Simulation summary

Q: What does rigid-ion Morse (force field) give for tetragonal BaSrTi<sub>2</sub>O<sub>6</sub> (BST50) (P4/mmm) (at 1.5 GPa)?
A: The cell volume per atom is 12.3 Å3/atom.

Task: estimate the PBEsol result for monoclinic SnSiO<sub>4</sub> (C2).
Answer: average electron effective mass 0.66 m₀

Q: What does LDA give for rhombohedral Cr<sub>2</sub>Te<sub>3</sub> (chromium(III) telluride) (R-3) (+3.6% uniaxial strain along [0001])?
A: The maximum local spin moment is 2.514 Bohr magnetons, the E<sub>strained</sub> − E<sub>unstrained</sub> is 4.079 meV per atom and the longitudinal stress in uniaxial tension (+) or compression (−) is 1.688 GPa.
In the lab, unstrained Cr2Te3 (P-31c) shows an ordered moment of 2.1 μB (for Cr, neutron diffraction).

Task: estimate the PBE result for MgTe (F-43m).
Answer: cell volume per atom 34.4 Å3/atom
Experiment gives MgTe (P63mc) a volume of 33.00 Å³/atom (diffraction).

Q: What does LAK give for trigonal CrTi<sub>4</sub>NbN<sub>6</sub> (P-3m1) (remark: doubtful: it includes the strain energy of another functional's geometry)?
A: The formation enthalpy is -1.44 eV/atom.

Q: What does revPBE+SOC give for orthorhombic TaTi<sub>3</sub>Si<sub>4</sub> (Pmmm)?
A: The calculated electronic band gap is 0.00 eV.

Task: estimate the PBE result for zinc-blende CdTe (F-43m) (on the lattice of HgTe) (remark: without LO-TO splitting).
Answer: ω<sub>max</sub>(Γ) 126 1/cm
When unstrained CdTe (F-43m) is measured, the highest zone-centre phonon is 141 cm⁻¹ (Raman scattering).

Task: estimate the PBE+D3(BJ) result for monoclinic Al<sub>4</sub>Se<sub>3</sub>S (Pm).
Answer: formation enthalpy -0.72 eV/atom